Simulation summary

| Crystal | Symmetry | Case | lab value | Theory | Remark | Calculated E<sub>g</sub> [eV] |
|---|---|---|---|---|---|---|
| InOBr | Pmmn | - | - | r2SCAN+rVV10 | - | 2.59 |
| SnSiGe2 | P-4m2 | - | - | DFT-r2SCAN | - | 0.28 |
| WMoO6 | Pm | sheet, 1 layer | - | rev-vdW-DF2 | - | 1.16 |
| WO<sub>3</sub> | P4/nmm, tetragonal | - | WO3 (phase not stated): band gap 2.7 eV (indirect, approximate) | GW (G₀W₀@PBE) | - | 1.15 |
| ordered In<sub>0.5</sub>Al<sub>0.25</sub>Ga<sub>0.25</sub>P<sub>0.5</sub>As<sub>0.5</sub> | C2, monoclinic | - | - | HSE06@PBE | - | 1.60 |
| NaLaS<sub>2</sub> | I4<sub>1</sub>/amd, tetragonal | (110) facet, 8.1 Å thick film | - | DFT-PBE | - | 2.38 |
| LiMgN | - | (101) film, t ≈ 12 Å, outermost Li atoms replaced with Cu | - | DFT-HSE06 | - | 2.26 |
| orthorhombic BaCl<sub>2</sub> | - | (010) facet, 9.4 Å thick film | - | DFT-PBEsol | - | 5.02 |
| In2PSb | P3m1 | (11-20) surface, 8.9 Å film | - | HSE06+D3(BJ) | - | 1.65 |
| ordered Sn<sub>0.125</sub>Si<sub>0.375</sub>Ge<sub>0.5</sub> | P-43m, cubic | - | - | DFT-HSE06 | - | 0.80 |
| HfO<sub>2</sub> | Pca2<sub>1</sub>, orthorhombic | (100) facet, 10.4 Å thick film | bulk HfO2 (phase not stated): band gap 5.8 eV (approximate value) | HSE06@PBE | - | 5.99 |
| K<sub>6</sub>Cl<sub>5</sub>Br | P2/m, monoclinic | (110) facet, 11.8 Å thick film | - | DFT-PBE | - | 3.34 |
| B<sub>12</sub>GeC<sub>2</sub> | Cm, monoclinic | - | - | DFT-PBEsol | - | 2.23 |
| ZrS<sub>2</sub> | P6<sub>3</sub>mc, hexagonal | sheet, 1-layer slab | ZrS2 (P-3m1): band gap 1.68 eV (n-type) | HSE06@PBE | - | 2.10 |
| LiCd | R-3m, rhombohedral | - | - | DFT-PBEsol | - | 0.00 |
| SrSi<sub>2</sub> | P4<sub>3</sub>32, cubic | (001) facet, 8.2 Å thick film | bulk SrSi2 (SrSi2 type, P4332): band gap 0.04 eV (thermal gap from carrier density at 180-300 K, Hall carrier density) | DFT-PBE | - | 0.00 |
| ordered In<sub>0.6</sub>Al<sub>0.4</sub>P<sub>0.4</sub>As<sub>0.6</sub> | Cm, monoclinic | - | - | WC | - | 0.42 |
| C49-TiSi<sub>2</sub> | - | (001) facet, 8.9 Å thick film | bulk TiSi2 (C49, Cmcm): band gap 0 eV (metallic, no gap) | r2SCAN+rVV10 | - | 0.00 |
| TaNbCN | P3m1, trigonal | - | - | TPSS | - | 0.00 |
| NbSb<sub>2</sub> | C2/m, monoclinic | (010) facet, 5.4 Å thick film | - | DFT-r2SCAN | - | 0.00 |
| zinc-blende GaN | F-43m | (110) surface, 8.0 Å film | bulk GaN (zincblende, F-43m): band gap 3.3 eV (0 K, direct) | PBE0@PBE | - | 3.44 |
| HfSiO<sub>4</sub> | Fmmm, orthorhombic | - | HfSiO4 (amorphous): band gap 6.0 eV | DFT-PBE | - | 4.29 |
| monoclinic GaAlO<sub>3</sub> | - | (001) facet, 16.7 Å thick film | GaAlO3 (alloy, R-3c): band gap 6.45 eV (film, XPS energy-loss onset) | HSE06@PBE | - | 3.73 |
| zinc-blende GaSb | F-43m | - | band gap 0.67 eV (298 K) | SCAN | doubtful: so small a gap may close between the k-points | 0.05 |